DFT results

Ba3Al2O6 (I4/mmm) | r2SCAN meta-GGA | formation energy: -3.01 eV/atom; vs observed: Ba3Al2O6 (Pa-3): formation enthalpy = -3522.5 kJ/mol (298 K)
TaTmC2 (R-3m) | r2SCAN meta-GGA | formation energy: -0.74 eV/atom
T′-PdLa2O4 | r2SCAN+rVV10 | formation energy: -2.87 eV/atom
Gd3GaO6 (Cmc21) | r2SCAN meta-GGA | formation energy: -3.35 eV/atom
disodium sulfate-V, spin polarization neglected | r2SCAN+U | formation energy: -2.05 eV/atom; vs observed: Na2SO4 (Fddd): formation enthalpy = -1388 kJ/mol (powder, 298.15 K, evaluated calorimetric data)
ScBiTe3 (R3m) | HSE06 hybrid DFT | formation energy: -0.83 eV/atom
TmPd2Si (Pnma) | r2SCAN meta-GGA | formation energy: -1.03 eV/atom
Al5Co2Ta (I4/mmm) | r2SCAN meta-GGA | formation energy: -0.43 eV/atom